cadmium hexafluorozirconate (CdZrF6) (Fm-3m), at p = 16 GPa by DFT (PBEsol) => cell volume per atom 16 Å³ per atom
WZ aluminum arsenide by DD-PBE0 (remark: doubtful: the k-points may have missed a band edge, or a crossing of bands) => computed energy band gap 2.3 eV [lab value: AlAs (F-43m): band gap 2.15 eV (300 K)]
TiAl3-type Pt3Ta by HSE06 hybrid DFT => compression modulus 293 GPa
GaY3N (Pm-3m), ε = +1.6% along [001], all other strain components zero by HSE06 hybrid DFT => computed energy band gap 0.0 eV
Mg2SrAs2 (P-3m1) by PET-MAD-S 1.6 (machine-learned potential) => cell volume per atom 25 Å³ per atom
PtSnHf2Te8 (P3m1) by r2SCAN+rVV10 => wavenumber of the lowest-lying optical phonon at the Brillouin zone centre (negative if imaginary) 13.70 cm⁻¹
PbLi2S3 (Imm2) by DFT (PBEsol) (remark: doubtful) => conduction-band effective mass 0.39 m0
GaIrRuMg (F-43m) by PET-OMat-S (machine-learned potential) => compression modulus 175 GPa
V2NP (P63/mmc) by HISS+SOC => DOS near EF (about ±0.2 eV) 0.349 states/eV per atom
Al2GaP3 (I-4m2) by PBE0 => computed energy band gap 2.9 eV
Bi3InTl3Ba4As (Cm) by DFT (PBEsol) => conduction-band effective mass 0.42 m0
NbGaSr2O6 (I4/m) by MACE-MPA-0+D3(BJ) (machine-learned potential) => cell volume per atom 12 Å³ per atom
ThCr2Si2-type Ni2LaAs2 by HSEsol => cell volume per atom 16 Å³ per atom
silicon diselenide (SiSe2) (I-42d), +1.2% biaxial strain parallel to (001) by PBEsol+D3(BJ) => computed energy band gap 2.5 eV [lab value: unstrained SiSe2 (phase not stated): band gap 2.4 eV]
ZnCu2Br4 (P-42m) by PBEsol+D3(BJ)-ATM => elastic stiffness c13 30.64 GPa, elastic stiffness c33 43.32 GPa, elastic stiffness c44 20.34 GPa, Poisson's ratio (Voigt–Reuss–Hill average) 0.337, longitudinal acoustic velocity (polycrystalline average) 3.123 km/s, speed of sound (shear waves, polycrystal) 1.550 km/s
Al3PAs2 (I-4m2), +1.6% (110) biaxial strain, out-of-plane dimension fixed by r2SCAN meta-GGA (remark: without LO-TO splitting) => ω_max(Γ) 422 cm⁻¹
Sc3AsS2Se4 (Cm) by DFT-LDA => E_f -1.5 eV atom⁻¹
GaAl3PN2As (Pm) by rMS-RPBEl => cell volume per atom 16 Å³ per atom
ScLuCsF7 (Amm2) by r2SCAN meta-GGA => average high-frequency dielectric constant 2.347, directionally averaged long-wavelength refractive index 1.532
Sc2IrAg (P4/mmm) by r2SCAN meta-GGA => E_f -0.7 eV atom⁻¹
MoNbAs2 (Imm2) by PBEsol+DMFT => max. long-lived d moment (PM state) 0.107 μ_B, largest instantaneous d-shell magnetic moment 1.758 μ_B, mass enhancement factor 1.106
Hf4NiZn (Cmmm) by r2SCAN meta-GGA => E_f -0.2 eV atom⁻¹
ZnVNb2 (P4/mmm) by RPA@r2SCAN => E_f 0.0 eV atom⁻¹
Al3Ru2In (P4/mmm) by PET-OMAD-S (machine-learned potential) (remark: doubtful: it relaxed to a cell whose proportions differ from the given one's by over 8%) => arithmetic mean of the Voigt and Reuss shear moduli 35.29 GPa, VRH-averaged elastic modulus E 94.83 GPa, elastic stiffness c11 257.8 GPa, elastic stiffness c12 98.05 GPa, elastic stiffness c13 68.38 GPa, elastic stiffness c33 85.22 GPa
AlTa2W (P42/mmc) by PET-OMAD-S (machine-learned potential) => E_f -0.1 eV atom⁻¹
BaAu2Ni (R-3m) by DFT (PBEsol) => cell volume per atom 23 Å³ per atom
chalcopyrite AgAlS2 (I-42d), +1.2% biaxial strain in the (001) plane by EV93 => computed direct band gap 2.648 eV [lab value: unstrained AgAlS2 (chalcopyrite, I-42d): band gap 3.13 eV]
RuHfI6 (P-31m), -1.5% biaxial strain parallel to (0001) by DFT-LDA => cell volume per atom 32 Å³ per atom
cesium hexafluorohafnate (Cs2HfF6) (P-3m1) by HSE06 hybrid DFT => computed energy band gap 9.4 eV
FeSc5Se6 (P-31m), lattice parameters set to Sc5FeTe6 values by rev-vdW-DF2 => DOS near EF (about ±0.4 eV) 0.939 states/eV per atom, spin polarization near the Fermi level -22.62 %, largest atomic spin magnetic moment 2.901 μ_B
PbTa5 (Cmmm) by DFT (PBEsol) => E_f 0.1 eV atom⁻¹
rhombohedral Al4C3 (R-3m), -1.5% uniaxial strain along [1-100] by r2SCAN meta-GGA => cell volume per atom 11 Å³ per atom [lab value: unstrained Al4C3 (R-3m): volume 11.42 Å³/atom (diffraction)]